Calculated properties

[HSE] ordered Cs3Cd0.5Zn0.5Br5 (space group I-42m), neutral native Cs interstitial, 36-atom host supercell: calculated width of the largest electronic gap close to EF = 2.704 eV, calculated highest occupied to lowest unoccupied eigenvalue gap = 1.100 eV, total spin magnetic moment of the cell = 1 μ_B, largest atomic spin magnetic moment = 0.269 μ_B
[GGA-PBE] rhodium germanide, slab cut parallel to the (001) plane, approximately 10 Å thick, with Sb on the outermost Ge sites: DOS within ~0.2 eV of EF = 0.508 states/eV per atom
[GGA-PBE] Ga3Al3NAs5 (space group Pmm2), neutral vacancy on the Al sublattice (site 3 of 3), 24-atom host supercell (remark: doubtful): total spin magnetic moment of the cell = 0.403 μ_B, largest atomic spin magnetic moment = 0.070 μ_B
[r²SCAN] (110)-oriented rock-salt lanthanum arsenide surface (space group Fm-3m), 15.3 Å thick film: workfunction = 3.3 eV
[MACE-MPA-0 (machine-learned potential)] GeSi3C3Sn (space group P3m1), neutral Si-on-Sn antisite, 32-atom cell, from the pure elements: formation enthalpy = -1.9 eV
[MACE-MPA-0 (machine-learned potential)] lautite (CuAsS), (010)-oriented surface, 7.5 Å thick film: γ_surf = 0.3 J/m^2
[r²SCAN] InAlAsSb (space group R3m), neutral H interstitial, 28-atom cell: DOS within ~0.4 eV of EF = 0.354 states/eV per atom
[GGA-PBEsol] ordered MgSn0.5Si0.5N2 (space group I-4), neutral antisite Si on the Mg sublattice (site 1 of 2), relative to the pure elements, supercell of 32 atoms: formation enthalpy = 3.9 eV
[r²SCAN] SiS2 (space group P3221) (remark: doubtful: it includes the strain energy of another functional's geometry): E_form = -0.6 eV atom⁻¹ [lab value: SiS2 (Ibam): formation enthalpy = -250.6 kJ/mol (298 K)]
[r²SCAN] zirconia (space group Pca21), neutral vacancy on the O sublattice (3-fold site), 24-atom host supercell: calculated width of the largest electronic gap close to EF = 2.900 eV, calculated highest occupied to lowest unoccupied eigenvalue gap = 1.143 eV [lab value: undoped ZrO2 (P21/c): band gap = 5.3 eV]
[LAK] sodium chloride, slab cut parallel to the (110) plane, approximately 8 Å thick, with Li on the outermost Na sites: calculated minimum direct energy gap = 5.258 eV
[r2SCAN+D3(BJ)] Ga3NPAs (space group Cm), (010) surface, 5.5 Å film: E_vac − E_VBM = 5.5 eV